DFT results

r²SCAN, of the electrons alone, at long wavelengths run on tetragonal MgHgSe2 (I-42d) finished: birefringence = 0.018, refraction index = 2.547
r²SCAN, of the electrons alone, at long wavelengths run on Hf3ZrO8 (I-42m) finished: birefringence = 0.115, refraction index = 2.194
r²SCAN, of the electrons alone, at long wavelengths run on Ca3Al3N5 (P-1) finished: birefringence = 0.038, refraction index = 2.190
r²SCANh, of the electrons alone, at long wavelengths run on wolframite-type MgWO4 (P2/c) finished: birefringence = 0.194, refraction index = 1.987 [experiment: refractive index = 2.167 (at 1064 nm, greatest principal value, prisms)]
r²SCAN, of the electrons alone, at long wavelengths run on cubic cadmium pyroniobate (Cd2Nb2O7) (Fd-3m) finished: birefringence = 0.000, refraction index = 2.416
r²SCAN, of the electrons alone, at long wavelengths run on orthorhombic NaSi2N3 (Cmc21) finished: birefringence = 0.071, refraction index = 1.976
HSEsol, of the electrons alone, at long wavelengths run on Zn2GeS4 (I-42m) finished: birefringence = 0.033, refraction index = 2.299
r²SCANh, of the electrons alone, at long wavelengths run on monoclinic Ca4AsCl5 (C2/m) finished: birefringence = 0.141, refraction index = 1.809